With GGA-PBE, we obtain for SrSnS3 [Amm2, No. 38] (pressure: 1.5 GPa) a density of states within about 0.2 eV of the Fermi level of 0.233 states/eV per atom.
With GGA-PBEsol, we obtain for B2 TiAu [Pm-3m] a density of states within about 0.2 eV of the Fermi level of 1.368 states/eV per atom, a mean Fermi velocity of 2.699 10⁵ m/s, a spin polarisation near the Fermi level of 24.35 % and a largest spin moment on one atom of 0.470 μB. Measurements on TiAu (orthorhombic Pmma) find an ordered moment of 0.15 μB (for Ti, neutron diffraction).
With GGA-PBEsol, we obtain for Ba2FeTaO6 [P4/mmm, No. 123] (remark: not the ground state) a density of states within about 0.2 eV of the Fermi level of 0.234 states/eV per atom, a spin polarisation near the Fermi level of -56.08 % and a largest spin moment on one atom of 3.495 μB.
Calculations on CsCl-type CoAl (pressure: 5 GPa) with revPBE yield a density of states within about 0.2 eV of the Fermi level of 0.436 states/eV per atom and a mean Fermi velocity of 3.105 10⁵ m/s.
Calculations on W2CoNi [Pmmm, No. 47] with GGA-PBEsol yield a density of states within about 0.2 eV of the Fermi level of 0.677 states/eV per atom and a mean Fermi velocity of 3.784 10⁵ m/s.
Calculations on Li2PtPdZn4 [R-3m, No. 166] (-1% uniaxial strain parallel to [11-20]) with GGA-PBEsol yield a density of states within about 0.2 eV of the Fermi level of 0.294 states/eV per atom, an energy relative to the unstrained cell of 0.350 meV/atom and a uniaxial stress, positive in tension of -0.390 GPa.
With GGA-PBEsol, we obtain for Ba2LiOsO6 [Fm-3m, No. 225] (-0.75% (111) biaxial strain) a density of states within about 0.2 eV of the Fermi level of 0.493 states/eV per atom.
Calculations on B20 MnSi (+1.6% uniaxial strain parallel to [111]) with PW91 yield a density of states within about 0.2 eV of the Fermi level of 0.621 states/eV per atom, a spin polarisation near the Fermi level of -47.23 % and a largest spin moment on one atom of 1.021 μB. Experiment gives unstrained MnSi (B20, P213) an ordered moment of 0.4 μB (for Mn, approximate, low-temperature helical phase).
Calculations on Cu2NiSn [Amm2, No. 38] (+1% (001) biaxial strain) with GGA-PBEsol yield a density of states within about 0.2 eV of the Fermi level of 0.432 states/eV per atom, an energy relative to the unstrained cell of 1.551 meV/atom and a mean in-plane stress, positive in tension of 2.021 GPa.
Calculations on HfReS2Se2 [P3m1, No. 156] with r2SCAN+rVV10 yield a density of states within about 0.2 eV of the Fermi level of 0.496 states/eV per atom.
Calculations on MnFePtCo5 [Pmmm, No. 47] with GGA-PBE yield a density of states within about 0.2 eV of the Fermi level of 1.195 states/eV per atom, a spin polarisation near the Fermi level of -43.00 % and a largest spin moment on one atom of 3.061 μB.
Calculations on Zr2CN [R-3m, No. 166] with GGA-PBE yield a density of states within about 0.2 eV of the Fermi level of 0.258 states/eV per atom and a mean Fermi velocity of 8.030 10⁵ m/s.
Calculations on InGaAsBi [P3m1] with r²SCAN (remark: doubtful) yield a density of states within about 0.2 eV of the Fermi level of 0.177 states/eV per atom.
Calculations on PdCuAuSn [F-43m, No. 216] (pressure: 5 GPa) with GGA-PBE yield a density of states within about 0.2 eV of the Fermi level of 0.380 states/eV per atom and a mean Fermi velocity of 8.738 10⁵ m/s.
With LDA, we obtain for Cd2PbP2 [P-4m2, No. 115] a density of states within about 0.2 eV of the Fermi level of 0.466 states/eV per atom.
With GGA-PBE, we obtain for VTaC2 [P-6m2] a density of states within about 0.2 eV of the Fermi level of 0.469 states/eV per atom and a mean Fermi velocity of 3.893 10⁵ m/s.
With PBE+SOC, we obtain for Ni2PI [Cm] a density of states within about 0.2 eV of the Fermi level of 0.664 states/eV per atom.
With GGA-PBE, we obtain for Zr5C3Si2 [R-3m, No. 166] (pressure: 6 GPa) (remark: doubtful: the average over energy may be far from the value at the Fermi level itself, and can even change the other way) a density of states within about 0.2 eV of the Fermi level of 0.277 states/eV per atom.
With GGA-PBEsol, we obtain for InSn [C2/m] a density of states within about 0.2 eV of the Fermi level of 0.472 states/eV per atom and a mean Fermi velocity of 13.16 10⁵ m/s.
Calculations on ordered NiSi0.5Ge0.5 [Pmc21, No. 26] with GGA-PBEsol yield a density of states within about 0.2 eV of the Fermi level of 0.255 states/eV per atom.
With AM05, we obtain for bcc Ta a density of states within about 0.2 eV of the Fermi level of 1.294 states/eV per atom and a mean Fermi velocity of 6.153 10⁵ m/s.
With GGA-PBE, we obtain for LaRu3Pb2 [P6/mmm, No. 191] (pressure: 3 GPa) a density of states within about 0.2 eV of the Fermi level of 1.061 states/eV per atom, a spin polarisation near the Fermi level of -14.69 % and a largest spin moment on one atom of 0.254 μB.
With rev-vdW-DF2, we obtain for Li2AgAl [F-43m, No. 216] (same cell size and shape as Li2AgIn) a density of states within about 0.2 eV of the Fermi level of 0.353 states/eV per atom, a mean Fermi velocity of 9.579 10⁵ m/s, a shear modulus (Hill average) of 19.80 GPa, a Young's modulus (Hill average) of 47.69 GPa, an elastic constant C11 of 38.29 GPa and an elastic constant C12 of 21.19 GPa.
Calculations on Ga3Te [Fm-3m, No. 225] with PW91 yield a density of states within about 0.2 eV of the Fermi level of 0.604 states/eV per atom.